r2SCAN gives In2Ga3AlP6 [Cm, #8] (at 9 GPa) a unit-cell edge length a of 18.99 Å, a length of lattice vector b of 3.514 Å, a unit-cell parameter c of 6.805 Å, a crystallographic density D_x of 4.890 g/cm^3, an average nearest-neighbour interatomic distance of 2.351 Å and a shortest center-to-vertex distance in the Al coordination polyhedron of 2.335 Å. In the lab, Ge (Fd-3m) at ambient pressure shows a Young's modulus of 138 GPa. In the lab, Ge (diamond cubic, Fd-3m) at ambient pressure shows a shear modulus of 52 GPa (300 K, square root of c44(c11-c12)/2 from single-crystal constants). PBE predicts that germanium (Ge) [Pm-3m, #221] (at 10 GPa) has a density of states N(E) averaged over approximately E_F ± 0.2 eV of 0.430 states/eV per atom, a mean Fermi velocity ⟨v_F⟩ of 14.78 10⁵ m/s, a Voigt–Reuss–Hill shear modulus of 29.23 GPa, a Young's modulus (Voigt–Reuss–Hill average) of 80.86 GPa, an elastic constant C11 of 246.1 GPa and an elastic constant C12 of 50.35 GPa. PET-MAD-S 1.6+D3(BJ) (machine-learned potential) predicts that bismuth tellurium chloride (BiTeCl) [P63mc, #186] has a cell volume per atom of 32.8 Å3/atom. Stillinger-Weber (force field) gives Cd3SSeTe [P3m1] a lowest zone-centre optic mode frequency (negative when imaginary) of 54.35 1/cm. PBEsol predicts that PbGe11 [P3m1, #156] has an elastic constant C33 of 131.1 GPa, an elastic constant C44 of 30.19 GPa, a Hill-averaged Poisson ratio of 0.258, a polycrystalline longitudinal elastic wave velocity v_l of 4.337 km/s, a S-wave velocity of the polycrystalline material of 2.476 km/s and a Debye temperature derived from elastic moduli of 283.4 K. PBEsol gives RhCu [P-6m2, #187] ((0001)-plane biaxial strain: -2%) (remark: doubtful) a density of states N(E) averaged over approximately E_F ± 0.2 eV of 1.310 states/eV per atom. SevenNet-0 (machine-learned potential) gives orthorhombic zinc silicon nitride [Pna21, #33] a cell volume per atom of 10.6 Å3/atom. LDA gives 3C-aluminium nitride (remark: doubtful: it includes the strain energy of another functional's geometry) a relative energy vs. the P-6m2 polymorph of -487.2 meV/atom. PBEsol gives InAuSb2 [P-4m2] a K_0 of 52 GPa. PBE+D3(BJ) gives gallium monosulfide (GaS) [Fm-3m, #225] (remark: doubtful) a relative energy vs. the P63/mmc polymorph of 206.9 meV/atom. HSE06@PBE gives ZrSnSi2O8 [Immm, #71] ((001)-plane biaxial strain: -3%) a calculated E_gap of 5.08 eV. PET-OMat-S (machine-learned potential) predicts that Li2Sb2O3Te3 [R3, #146] (uniaxial strain ε = -3% along [0001]) has an E_strained − E_unstrained of 3.479 meV/atom and a uniaxial stress (tension positive) of -1.449 GPa. PBEsol gives ordered Mg0.75Cd0.25F2 [P2/m, #10] an E_f of -3.18 eV/atom. PET-OMAD-S (machine-learned potential) gives Ga5NP2As2 [R3m, #160] a K_0 of 80 GPa. MACE-MPA-0 (machine-learned potential) gives TiVSi2 [Immm, #71] (uniaxial strain ε = +1% along [001]) an E_strained − E_unstrained of 0.576 meV/atom and a uniaxial stress (tension positive) of 1.318 GPa. vdW-DF-C09 gives Ba3Al2Pb2 [Immm, #71] a lowest zone-centre optic mode frequency (negative when imaginary) of 33.11 1/cm. vdW-DF-cx gives thallium bismuth diselenide (TlBiSe2) [R-3m, #166] an E_f of -0.49 eV/atom. PBE gives HfTaSi4 [P2/c, #13] a cell volume per atom of 15.4 Å3/atom. PBE+U predicts that Na2Cr2B2O7 [P21/m, #11] has a maximum atom-resolved spin moment of 2.960 μ_B. Measurements on InSe (P-6m2) find a band gap of 1.31 eV (4 K, near-band-edge photoluminescence peak). GW (G0W0@PBE) gives ε-indium(II) selenide a calculated smallest direct gap of 0.879 eV. PET-OMat-S (machine-learned potential) predicts that In5ScN6 [P31m, #157] (lattice fixed to that of In5AlN6) has an elastic constant C44 of 49.09 GPa, a Hill-averaged Poisson ratio of 0.349, a polycrystalline longitudinal elastic wave velocity v_l of 5.840 km/s, a S-wave velocity of the polycrystalline material of 2.815 km/s and a Debye temperature derived from elastic moduli of 381.8 K. rSCAN gives ScTi3N4 [Cmmm, #65] a density of states N(E) averaged over approximately E_F ± 0.2 eV of 0.360 states/eV per atom. SevenNet-0 (machine-learned potential) predicts that In2ScAlO6 [P-6m2, #187] (remark: without LO-TO splitting) has a highest Γ-point phonon frequency of 686 1/cm. PBE gives Zr3Co2Al [Fd-3m, #227] a cell volume per atom of 17.0 Å3/atom. PBEsol gives cubic germanium(II) selenide ((001)-plane biaxial strain: +1.5%) an E_strained − E_unstrained of 5.385 meV/atom and an average of the two in-plane principal stresses (tension taken as positive) of 2.616 GPa. r2SCAN+rVV10 predicts that PdPtNi [P3m1, #156] has a calculated E_gap of 0.00 eV. PBEsol predicts that ordered Hf0.5Zr0.5O2 [Cmmm, #65] (at 4 GPa) has a unit-cell edge length a of 6.779 Å, a length of lattice vector b of 6.792 Å, a unit-cell parameter c of 3.209 Å, a crystallographic density D_x of 7.500 g/cm^3, an average nearest-neighbour interatomic distance of 2.068 Å and a shortest center-to-vertex distance in the O coordination polyhedron of 2.058 Å. PBE predicts that Rb2Pd3Te4 [Fddd, #70] (uniaxially strained by +3% along [100], zero transverse strain) has an average nearest-neighbour interatomic distance of 2.949 Å, a shortest center-to-vertex distance in the Te coordination polyhedron of 2.653 Å and a maximum distance from Te to its first-shell neighbors of 2.663 Å. LDA gives RuAl2 [P-3m1, #164] a density of states N(E) averaged over approximately E_F ± 0.2 eV of 0.588 states/eV per atom and a mean Fermi velocity ⟨v_F⟩ of 5.210 10⁵ m/s. PET-OMAD-S (machine-learned potential) predicts that K4ZnBiAs [R3m, #160] (+1% biaxial strain in (10-10), no Poisson relaxation) has a lowest zone-centre optic mode frequency (negative when imaginary) of 20.80 1/cm. PBE predicts that RhCo [R-3m, #166] has a cell volume per atom of 12.8 Å3/atom. PBE0@PBE gives Cd6S3Se2Te [P31m] (+3% uniaxial strain along [1-100], other dimensions held) a calculated E_gap of 1.92 eV.